DFT results

Al$_{7}$PAs$_{2}$Sb$_{4}$ (#160), at 2 GPa / GGA-PBEsol / volume: 25.3 Å^3/atom
MoSi2-type Cr$_{2}$Al, uniaxially strained by -1% along [100] / PET-MAD-S 1.6 (machine-learned potential) / volume: 12.3 Å^3/atom
TiCo$_{5}$ (#216) / MACE-MPA-0 (machine-learned potential) / volume: 12.0 Å^3/atom
Zr$_{3}$CP (#63) / GGA-PBEsol / volume: 16.2 Å^3/atom
chalcopyrite silver gallium telluride, at 2 GPa / MACE-MPA-0+D3(BJ) (machine-learned potential) / volume: 29.1 Å^3/atom; vs measured: AgGaTe2 (I-42d) at ambient pressure: volume = 29.51 Å³/atom (diffraction)
ordered Si$_{0.5}$Ge$_{0.25}$Sn$_{0.25}$ (#10), biaxial ε$_{∥}$ = +1.5%, (010) plane / PET-OMat-S (machine-learned potential) / volume: 25.3 Å^3/atom
C26H16S2 (P21/c) / r2SCAN+D3(BJ) / volume: 10.1 Å^3/atom; vs measured: volume = 10.86 Å³/atom (293 K, diffraction)
Co9InSn2 (P-3m1) / MACE-MPA-0 (machine-learned potential) / volume: 13.1 Å^3/atom
CoZn$_{6}$Pd (#123) / PET-MAD-S 1.6 (machine-learned potential) / volume: 13.2 Å^3/atom
GaAl4N2As3 (I-4m2) / r2SCAN+D3(BJ) / volume: 16.6 Å^3/atom
YSc$_{2}$InN (#123), biaxial ε$_{∥}$ = -1.5%, (100) plane / r²SCAN / volume: 18.9 Å^3/atom
Zr$_{5}$Au$_{3}$ (#123) / GGA-PBEsol / volume: 20.2 Å^3/atom
Sc$_{4}$InAl$_{2}$N$_{7}$ (#166), at 4.5 GPa / r²SCAN / volume: 10.5 Å^3/atom
ordered In$_{0.4}$Al$_{0.6}$P (#160), biaxial ε$_{∥}$ = -0.75%, (10$\bar{1}$0) plane / SevenNet-l3i5+D3(BJ) (machine-learned potential) / volume: 21.9 Å^3/atom
PuNi5 (P6/mmm) / GGA-PBEsol / volume: 13.0 Å^3/atom; vs measured: volume = 13.62 Å³/atom (diffraction)
NiCuAl$_{2}$ (#123), biaxial ε$_{∥}$ = -1%, (001) plane / HSE / volume: 12.3 Å^3/atom
rock-salt cadmium(II) oxide, biaxial ε$_{∥}$ = -1%, (001) plane / PET-OMat-S (machine-learned potential) / volume: 13.6 Å^3/atom; vs measured: unstrained CdO (Fm-3m): volume = 12.95 Å³/atom (diffraction)
Ga$_{2}$Al$_{5}$P$_{4}$As$_{3}$ (#160) / GGA-PBEsol / volume: 21.4 Å^3/atom
Nb$_{5}$Pb (#65) / PET-MAD-S 1.6 (machine-learned potential) / volume: 19.0 Å^3/atom
MgHg$_{2}$S$_{3}$ (#8), Imm2-ordered / r²SCAN / volume: 24.9 Å^3/atom
AuCu$_{4}$In (#65) / r²SCAN / volume: 14.0 Å^3/atom
alpha-SnSe (Pnma), +0.75% uniaxial strain along [001] / rev-vdW-DF2 / volume: 27.4 Å^3/atom; vs measured: unstrained SnSe (Fm-3m): volume = 27.27 Å³/atom (diffraction)
Pt4Cu2Se3S3 (P3m1) / GGA-PBEsol / volume: 17.4 Å^3/atom
elpasolite Cs$_{2}$KGaF$_{6}$ / PET-OMat-S (machine-learned potential) / volume: 19.2 Å^3/atom
Ge$_{6}$H$_{18}$F$_{2}$N$_{2}$Pd (#12) / r2SCAN+rVV10 / volume: 11.9 Å^3/atom
Pb$_{3}$GeSe$_{4}$ (#166) / r2SCAN+rVV10 / volume: 29.9 Å^3/atom
Cd$_{2}$Hg$_{4}$Se$_{3}$S$_{3}$ (#1), biaxial ε$_{∥}$ = -1%, (010) plane / r²SCAN / volume: 27.4 Å^3/atom
Hg$_{3}$S$_{2}$Se (#160) / r2SCAN+SOC / volume: 26.9 Å^3/atom
digallium pentatelluride (#15) / rVV10 / volume: 33.1 Å^3/atom
In$_{4}$AlP$_{3}$Sb$_{2}$ (#44), at 4 GPa / GGA-PBEsol / volume: 26.1 Å^3/atom
Sc$_{4}$Bi$_{3}$Se (#221), ordered Immm structure with 50% unlike-atom pairs / r²SCAN / volume: 25.7 Å^3/atom
Pb$_{5}$CdSe$_{6}$ (#12) / GGA-PBEsol / volume: 27.4 Å^3/atom